Simulation summary

According to DFT-LDA, Ga3Al2P5 (C2) (remark: doubtful: it includes the strain energy of another functional's geometry) has a ΔEf of -0.51 eV/atom.
At the r2SCAN+D3(BJ) level, Ba2Ir3O9 (I23) shows a ΔEf of -1.60 eV/atom.
According to MACE-MPA-0+D3(BJ) (machine-learned potential), a 2D form of Ge3As2P (C2/m) (layer count 1) has a ΔEf of 0.10 eV/atom.
According to BEEF-vdW, ZrNbCAs (P-3m1) (remark: doubtful: it includes the strain energy of another functional's geometry) has a ΔEf of -0.86 eV/atom.
According to PET-MAD-S 1.6 (machine-learned potential), In2Se (P-3m1) has a ΔEf of -0.40 eV/atom.
At the DFT (PBEsol) level, Ru9Zn7Sb8 (Fm-3m) shows a ΔEf of -0.18 eV/atom.
According to DFT-LDA, Ta2WN3 (P-6m2) (remark: doubtful: it includes the strain energy of another functional's geometry) has a ΔEf of -1.42 eV/atom.
According to SevenNet-l3i5 (machine-learned potential), SrNi3 (R-3m) has a ΔEf of -0.04 eV/atom.
According to r2SCAN+D3(BJ)-ATM, SrCa2Te3 (Immm) has a ΔEf of -1.97 eV/atom.
At the r2SCAN meta-GGA level, Ta4W2Mo3 (P-3m1) shows a ΔEf of -0.15 eV/atom.
At the r2SCAN meta-GGA level, Sc3Ag3TeSe5 (P31m) shows a ΔEf of -1.22 eV/atom.
At the HSE06 hybrid DFT level, hafnium oxide (Pmn21) shows a ΔEf of -3.71 eV/atom. As measured, HfO2 (phase not stated) has a formation enthalpy of -271.5 kcal/mol (298 K).
At the r2SCAN meta-GGA level, Nb4SbSe8 (F-43m) shows a ΔEf of -0.81 eV/atom.
According to DFT (PBEsol), SnGe5 (P21/m) has a ΔEf of 0.03 eV/atom.
According to DFT-LDA, barium metatantalate (P-31m) has a ΔEf of -3.33 eV/atom.
According to DFT (PBEsol), Ru2AuAl3 (P4/mmm) has a ΔEf of -0.64 eV/atom.
At the r2SCAN meta-GGA level, PtZnCo7 (Imm2) (remark: doubtful: it includes the strain energy of another functional's geometry) shows a ΔEf of -0.03 eV/atom.
At the r2SCAN meta-GGA level, Fr3Cu2AgSb2 (C2/m) shows a ΔEf of -0.29 eV/atom.
At the optPBE-vdW level, HfZrTiTe4Se2 (Cm) (remark: doubtful: it includes the strain energy of another functional's geometry) shows a ΔEf of -0.97 eV/atom.
According to DFT-LDA, Ga3PAsSb (Cm) has a ΔEf of -0.23 eV/atom.
According to DFT (PBEsol), SrCaRuCuO6 (R3) has a ΔEf of -1.77 eV/atom.
At the r2SCAN meta-GGA level, Lu4ZrTi3O14 (R-3m) shows a ΔEf of -3.67 eV/atom.
At the PET-OMat-S (machine-learned potential) level, CoGa3 (P42/mnm) shows a ΔEf of -0.26 eV/atom. Experiment gives it a formation enthalpy of -118 kJ/mol (give or take 0.023, by high-temperature direct synthesis calorimetry).
At the DFT (PBEsol) level, YFe2O6 (P-31m) shows a ΔEf of -1.96 eV/atom.